compound, symmetry, system, method, result, measured
Cu4TiTe4, #215, -, "r2SCAN, harmonic", "r2SCAN frequency of the lowest optical mode at Γ (negative values denote imaginary frequencies) 62 1/cm; frequency of the top phonon branch at Γ at the r2SCAN level, ignoring LO-TO splitting 285 1/cm; lowest cell-doubling phonon frequency (r2SCAN, negative if imaginary) 40 1/cm; r2SCAN most negative phonon frequency (0 if no imaginary modes) 0 1/cm; r²SCAN maximum phonon frequency ω_max 294 1/cm; ⟨ωph⟩ (r2SCAN) 137 1/cm", -
high-temperature tetragonal NbO(PO4), -, -, "r2SCAN, harmonic", "r2SCAN frequency of the lowest optical mode at Γ (negative values denote imaginary frequencies) 41 1/cm; frequency of the top phonon branch at Γ at the r2SCAN level, ignoring LO-TO splitting 1136 1/cm; lowest cell-doubling phonon frequency (r2SCAN, negative if imaginary) 56 1/cm; r2SCAN most negative phonon frequency (0 if no imaginary modes) 0 1/cm; r²SCAN maximum phonon frequency ω_max 1212 1/cm; ⟨ωph⟩ (r2SCAN) 488 1/cm", -
cubic CaZrF6, Fm-3m, -, "r2SCAN, harmonic", "r2SCAN frequency of the lowest optical mode at Γ (negative values denote imaginary frequencies) 18 1/cm; frequency of the top phonon branch at Γ at the r2SCAN level, ignoring LO-TO splitting 629 1/cm; lowest cell-doubling phonon frequency (r2SCAN, negative if imaginary) 19 1/cm; r2SCAN most negative phonon frequency (0 if no imaginary modes) 0 1/cm; r²SCAN maximum phonon frequency ω_max 629 1/cm; ⟨ωph⟩ (r2SCAN) 251 1/cm", "highest zone-centre phonon = 637 cm⁻¹ (powder, 295 K, micro-Raman)"
Cs2Li2ZrTe4, #12, -, "r2SCAN, harmonic", "r2SCAN frequency of the lowest optical mode at Γ (negative values denote imaginary frequencies) 44 1/cm; frequency of the top phonon branch at Γ at the r2SCAN level, ignoring LO-TO splitting 354 1/cm; lowest cell-doubling phonon frequency (r2SCAN, negative if imaginary) 23 1/cm; r2SCAN most negative phonon frequency (0 if no imaginary modes) 0 1/cm; r²SCAN maximum phonon frequency ω_max 366 1/cm; ⟨ωph⟩ (r2SCAN) 133 1/cm", -
Li15Ca5YF28, #99, -, "r2SCAN, harmonic", "r2SCAN frequency of the lowest optical mode at Γ (negative values denote imaginary frequencies) 30 1/cm; frequency of the top phonon branch at Γ at the r2SCAN level, ignoring LO-TO splitting 623 1/cm; lowest cell-doubling phonon frequency (r2SCAN, negative if imaginary) -90 1/cm; r2SCAN most negative phonon frequency (0 if no imaginary modes) -90 1/cm; r²SCAN maximum phonon frequency ω_max 651 1/cm", -
Li6HgBi, #166, -, "r2SCAN+rVV10, harmonic", "r2SCAN frequency of the lowest optical mode at Γ (negative values denote imaginary frequencies) 49 1/cm; frequency of the top phonon branch at Γ at the r2SCAN level, ignoring LO-TO splitting 364 1/cm; lowest cell-doubling phonon frequency (r2SCAN, negative if imaginary) 34 1/cm; r2SCAN most negative phonon frequency (0 if no imaginary modes) 0 1/cm; r²SCAN maximum phonon frequency ω_max 394 1/cm; ⟨ωph⟩ (r2SCAN) 221 1/cm", -
CoNiBe3, I4mm, element: Ni, "r2SCAN, harmonic", "r2SCAN frequency of the lowest optical mode at Γ (negative values denote imaginary frequencies) 192 1/cm; frequency of the top phonon branch at Γ at the r2SCAN level, ignoring LO-TO splitting 614 1/cm; lowest cell-doubling phonon frequency (r2SCAN, negative if imaginary) 130 1/cm; r2SCAN most negative phonon frequency (0 if no imaginary modes) 0 1/cm; r²SCAN maximum phonon frequency ω_max 623 1/cm; ⟨ωph⟩ (r2SCAN) 392 1/cm", -
Heusler HoPd2Pb, -, -, "r2SCAN, harmonic", "r2SCAN frequency of the lowest optical mode at Γ (negative values denote imaginary frequencies) 58 1/cm; frequency of the top phonon branch at Γ at the r2SCAN level, ignoring LO-TO splitting 118 1/cm; lowest cell-doubling phonon frequency (r2SCAN, negative if imaginary) 21 1/cm; r2SCAN most negative phonon frequency (0 if no imaginary modes) 0 1/cm; r²SCAN maximum phonon frequency ω_max 131 1/cm; ⟨ωph⟩ (r2SCAN) 82 1/cm", -